Computed values

Crystal & Space group & System & measured & Method & Remark & Result \\
\hline
KGaO2 & I-42d & - & - & LDA & - & E$_{form}$ -2.2 eV/atom \\
Ti4HfC4 & I4/m & - & - & optB88-vdW & doubtful: it includes the strain energy of another functional's geometry & E$_{form}$ -0.9 eV/atom \\
LaCu2Ga2 & I4/mmm & - & - & PET-OMat-S (machine-learned potential) & - & E$_{form}$ -0.4 eV/atom \\
Cu3V2O8 & P-1 & - & - & r2SCAN & - & lowest ω$_{opt}$(Γ) (< 0 if imaginary) 76.25 1/cm \\
Sc2Zr2FeRuCo2 & I4mm & -1.2% biaxial strain in the (001) plane & - & r2SCAN & - & strain perpendicular to the (001) plane 0.707 % \\
ordered KRbSe$_{0.5}$Te$_{0.5}$ & R3m & - & - & PBEsol & - & transverse sound velocity v$_t$ of the polycrystalline aggregate 1.488 km/s; elastic-constant Debye temperature T$_D$ 141.2 K \\
rock-salt LaO & Fm$\bar{3}$m & +1.5% biaxial strain in the (001) plane & unstrained LaO (NaCl type, Fm-3m): band gap = 0 eV (metallic, no gap) & HSE06 & - & calculated bandgap energy 0.0 eV \\
Cd2SiO4 & P-3m1 & - & - & vdW-DF-cx & doubtful: it includes the strain energy of another functional's geometry & E$_{form}$ -1.8 eV/atom \\
MgPb$_2$S$_2$Se & I4/mmm & - & - & PBE0 & - & median optical transition energy 4.901 eV \\
GeSi2 & I-4m2 & - & - & r2SCAN & - & cell volume per atom 21 Å³/atom \\
Ta$_2$RhNiCu$_2$Al$_2$ & P$\bar{4}$m2 & - & - & PBEsol & - & K$_0$ 200 GPa \\
ordered Sc$_{0.75}$In$_{0.125}$Al$_{0.125}$N & R3m & - & - & SCAN & doubtful: it includes the strain energy of another functional's geometry & E$_{form}$ -1.8 eV/atom \\
ScZr$_4$Tl & Cmmm & - & - & HSE12s & - & calculated bandgap energy 0.0 eV \\
3R-MoS2 & R3m & +2% uniaxial strain along [1-100] & - & HSE06+D3 & - & calculated smallest direct gap 2.168 eV; strain energy 4.651 meV/atom; applied uniaxial stress (σ > 0 for tension) 4.344 GPa \\
Cu$_2$ZnSiSSe$_3$ & Cm & +1.6% biaxial strain in the (001) plane & - & r2SCAN & - & strain energy 2.891 meV/atom; mean biaxial stress (tension positive) 1.408 GPa \\
L12 VPd$_3$ & - & - & VPd3 (I4/mmm): bulk modulus = 180.3 GPa (ultrasonic sound velocities at 10 MHz) & SevenNet-0 (machine-learned potential) & not the ground state & K$_0$ 159 GPa \\
Rb3Cr3Se5S & Cm & - & - & HSE06 & - & calculated bandgap energy 1.8 eV \\
CaCuAg & Imma & - & - & HSE06 & - & DOS within ~0.2 eV of E$_F$ 0.440 states/eV per atom \\
RbPCl3F & P1 & on the lattice of RbAsCl3F & - & AM05 & - & calculated smallest direct gap 3.766 eV \\
4H-ZnS & P63mc & +4.5% shear strain between [1-100] and [11-20] & unstrained ZnS (phase not stated): refractive index = 2.356 (Ag-activated); unstrained ZnS (zincblende, F-43m): electronic permittivity = 5.07 & r2SCAN & - & lowest ω$_{opt}$(Γ) (< 0 if imaginary) 55.64 1/cm; relative permittivity ε$_r$ (electronic contribution, averaged over directions) 5.421; directionally averaged long-wavelength refractive index 2.328 \\
Sc$_2$PbSnO$_6$ & R3 & +3% biaxial strain in the (0001) plane & - & PBEsol & without LO-TO splitting & highest Γ-point phonon frequency 613 1/cm \\
BaSrAuBi & F$\bar{4}$3m & - & - & PBEsol & - & E$_{form}$ -0.8 eV/atom \\
AlB2-type HfB2 & P6/mmm & +1.5% biaxial strain in the (10-10) plane & unstrained HfB2 (P6/mmm): band gap = 0 eV (a metal, no gap) & HSE06 & - & calculated bandgap energy 0.0 eV \\
PtCu & Pm$\bar{3}$m & - & - & BEEF-vdW & - & DOS within ~0.2 eV of E$_F$ 1.303 states/eV per atom; mean Fermi speed 2.831 10⁵ m/s \\
ordered In$_{0.25}$Al$_{0.75}$P$_{0.5}$Sb$_{0.5}$ & R3m & +1.5% biaxial strain in the (0001) plane, other dimensions held & - & PET-OMat-S (machine-learned potential) & - & strain energy 4.965 meV/atom; mean biaxial stress (tension positive) 1.923 GPa \\
NaRhSe$_2$ & R3m & on the lattice of AgRhSe2 & - & PBEsol+DMFT & - & highest long-lived on-site d-electron moment in the paramagnetic (PM) phase 0.018 μ_B; largest instantaneous d-shell magnetic moment 1.157 μ_B \\
β-Sn & - & +2% biaxial strain in the (110) plane & unstrained Sn (I41/amd): volume = 27.06 Å³/atom (298 K, diffraction) & PET-OMAD-S (machine-learned potential) & - & cell volume per atom 27 Å³/atom \\
ordered In$_{0.75}$Al$_{0.25}$As$_{0.5}$Sb$_{0.5}$ & Fmm2 & - & - & r2SCAN0 & - & calculated smallest direct gap 1.232 eV \\
TiW$_3$CN$_3$ & Pmm2 & - & - & r2SCAN & - & E$_{form}$ -0.7 eV/atom \\
SrZn$_3$Ag$_2$ & P6/mmm & - & - & PBEsol & - & cell volume per atom 19 Å³/atom \\
RbCeS$_2$ & R$\bar{3}$m & -1.2% uniaxial strain along [1-100] & - & PBEsol+SOC & - & magnetic moment per atom 0.2 μ_B/atom \\
ordered MgS$_{0.2}$Se$_{0.8}$ & I4/mmm & -1.5% biaxial strain in the (001) plane & - & CAM-B3LYP & doubtful: the k-mesh, or the interpolation on it, may be too coarse & calculated smallest direct gap 6.650 eV \\